formula & symmetry & case & theory & calculated band gap [eV] & experiment \\
\hline
monoclinic HfSn2N4 & Pm, monoclinic & - & GGA-PBE & 0.64 & - \\
hexagonal CrVS4 & P-6m2, hexagonal & strained +4.5% in shear between [11-20] and [0001] & LDA & 0.00 & - \\
hexagonal CuY3S3TeSe & P-6, hexagonal & - & rSCAN & 1.82 & - \\
NbMo3SSe7 & P3m1 & - & GFN1-xTB (tight binding) & 0.00 & - \\
HfSi7C8 & P3m1 & - & HSE06@PBE & 1.92 & - \\
trigonal ordered Cd0.5Zn0.5Te0.875Se0.125 & P3m1, trigonal & - & RPBE & 1.19 & - \\
orthorhombic TiSi2O6 & C222, orthorhombic & fixed SnSi2O6 cell & GGA-PBE & 4.05 & - \\
cubic Cu4NH & P-43m, cubic & ε_biax = +1.2% in the (001) plane & LDA & 0.00 & - \\
hexagonal silver arsenide (Ag3As) & P6_3cm, hexagonal & - & GGA-PBEsol & 0.00 & - \\
Ti6CN5 & P-3m1 & on the lattice of Hf6CN5 & GGA-PBE & 0.00 & - \\
orthorhombic ordered Sn0.5Si1.5GeC & Cmm2, orthorhombic & - & LDA & 0.00 & - \\
defect chalcopyrite cadmium thioaluminate & I-4, tetragonal & ε_biax = +1% in the (110) plane & HSE06@PBE & 3.94 & unstrained CdAl2S4 (I-4): band gap = 3.82 eV (single crystal, 295 K, transmittance and reflectance) \\